RhAg4 [I4/m], -2.4% uniaxial strain along [001] by PBEsol -> volume per atom 15.9 Å3/atom
RhIn2 [Fm-3m] by BEEF-vdW -> volume per atom 22.3 Å3/atom
Lu5YO9 [P31m] by r²SCAN -> volume per atom 12.8 Å3/atom
Cd2Mg2S3Se [Pmm2] by PBEsol -> volume per atom 24.4 Å3/atom
In4GaAs3Sb2 [R3m] by r²SCAN+rVV10 -> volume per atom 29.6 Å3/atom
Fe3Al2Si [P-3m1] by PBEsol -> volume per atom 11.0 Å3/atom
Cu2ZnSiSe2Te2 [Fmm2], +1% uniaxial strain along [001] by LDA+U -> volume per atom 22.7 Å3/atom
GaAl2P3 [Imm2], at 4 GPa by LDA -> volume per atom 19.3 Å3/atom
K2RbIrH6 [Fm-3m] by PET-OMAD-S+D3(BJ) (machine-learned potential) -> volume per atom 14.3 Å3/atom
ordered Si0.5Sn0.5 [P-6m2], +1% biaxial strain in the (0001) plane by PET-OMAD-S (machine-learned potential) -> volume per atom 27.3 Å3/atom
Pd4Au [Immm], +1% biaxial strain in the (010) plane by HSE06 -> volume per atom 15.5 Å3/atom
VNb2Rh3 [P4/mmm] by r²SCAN -> volume per atom 14.9 Å3/atom
Ga3Al2N4P [Cm], +1% biaxial strain in the (010) plane by PBEsol -> volume per atom 12.6 Å3/atom
calcium metagermanate perovskite [Pnma] by SevenNet-l3i5 (machine-learned potential) -> volume per atom 10.8 Å3/atom [measured: volume 10.32 Å³/atom (diffraction)]
BaFe2P2 [I4/mmm] by PBEsol -> volume per atom 17.2 Å3/atom [measured: volume 18.35 Å³/atom (diffraction)]
LaS2 [Immm] by PET-OMat-S (machine-learned potential) -> volume per atom 26.7 Å3/atom [measured: LaS2 (Pnma): volume 22.93 Å³/atom (diffraction)]
Zr3W [Pm-3n] by LDA -> volume per atom 19.4 Å3/atom
Mg2In3GaO8 [R-3m] by r²SCAN+D4 -> volume per atom 12.1 Å3/atom
AuCuSb [F-43m] by MS-B86bl -> volume per atom 20.2 Å3/atom
TaMo6 [R-3m], +2% biaxial strain in the (0001) plane by OFR2 -> volume per atom 16.1 Å3/atom
Zr3Ti3CuSe2 [P-62m] by PBEsol -> volume per atom 17.0 Å3/atom
scheelite-type lutetium vanadate, at 10 GPa by r²SCAN -> volume per atom 10.7 Å3/atom [measured: LuVO4 (I41/amd) at ambient pressure: volume 12.80 Å³/atom (298 K, diffraction)]
NbW3Se7Te [P3m1] by vdW-DF-cx -> volume per atom 21.0 Å3/atom
ScHfSb [P4/nmm] by r²SCAN+rVV10 -> volume per atom 22.7 Å3/atom